Simulation summary

formula; symmetry; system; lab value; functional; remark; theoretical band-gap energy [eV]
cuprite (cuprous oxide); -; 4 GPa; Cu2O (Pn-3m) at ambient pressure: band gap 2.17 eV (0 K, direct); HSE06 hybrid DFT; -; 2.1
wurtzite magnesium oxide; P63mc; -; MgO (Fm-3m): band gap 7.8 eV; PBE0; -; 5.7
rhombohedral Ga2S3 (gallium(III) sulfide); R-3c; -; Ga2S3 (Cc): band gap 3.2 eV; mBJ; -; 1.6
orthorhombic YGa2N3; Immm; -; -; DFT (PBE); -; 0.8
monoclinic ordered LaCl1.5Br1.5; Pm; -; -; PBE0; -; 5.7
triclinic WMoTeSe3; P1; under uniaxial strain of -1% in the [001] direction; -; r2SCAN+rVV10; -; 1.0
tetragonal CdGa2GeN4; I-4; -; -; HSE06@PBE; -; 2.1
Zn2SnGeO6; R3; +0.75% biaxial strain in the (0001) plane; -; HSE06@PBE; -; 3.6
orthorhombic Ga2AlAs3; Imm2; under uniaxial strain of +1.6% in the [010] direction; -; HSE06@PBE; -; 1.3
tetragonal LiCuBr2; P-4m2; (001) in-plane biaxial strain of -0.75%; -; GW (G0W0@PBE); -; 3.1
wurtzite CdSe; P63mc; -; band gap 1.74 eV (hexagonal); AM05; -; 0.7
monoclinic Ge2BiSb3Te8; Cm; -; -; HSE06@PBE; doubtful: the step to a band edge, which was taken from another method's bands, may not hold here; 0.4